Computed values

layered LiCoO2 in R-3m by LAK -> elastic constant C33 235 GPa, elastic constant C44 58.9 GPa, elastic constant C66 148 GPa
zinc blende AlP by revPBE -> elastic constant C33 123 GPa, elastic constant C44 60.0 GPa, elastic constant C66 60.0 GPa
euclase (BeAlSiO5H) by BLYP -> elastic constant C33 291 GPa, elastic constant C44 99.5 GPa, elastic constant C66 74.1 GPa
smithsonite (ZnCO3) in R-3c by RPBE -> elastic constant C33 127 GPa, elastic constant C44 27.3 GPa, elastic constant C66 48.0 GPa
pseudobrookite Ti2MgO5 by DFT-PBEsol -> elastic constant C33 257 GPa, elastic constant C44 78.8 GPa, elastic constant C66 51.1 GPa
terbium nitride TbN in Fm-3m by rVV10 -> elastic constant C33 325 GPa, elastic constant C44 116 GPa, elastic constant C66 116 GPa
zircon-type VErO4 by HSEsol -> elastic constant C33 358 GPa, elastic constant C44 53.2 GPa, elastic constant C66 20.9 GPa; vs expt.: C33 = 313 GPa (Brillouin scattering), C44 = 50.1 GPa (Brillouin scattering), C66 = 17.7 GPa (Brillouin scattering)
wurtzite BeO in P63mc by PBE+D3 -> elastic constant C33 482 GPa, elastic constant C44 141 GPa, elastic constant C66 160 GPa; vs expt.: C33 = 491.6 GPa (bromellite, single crystal), C44 = 153 GPa (bromellite), C66 = 167 GPa (from X-ray data)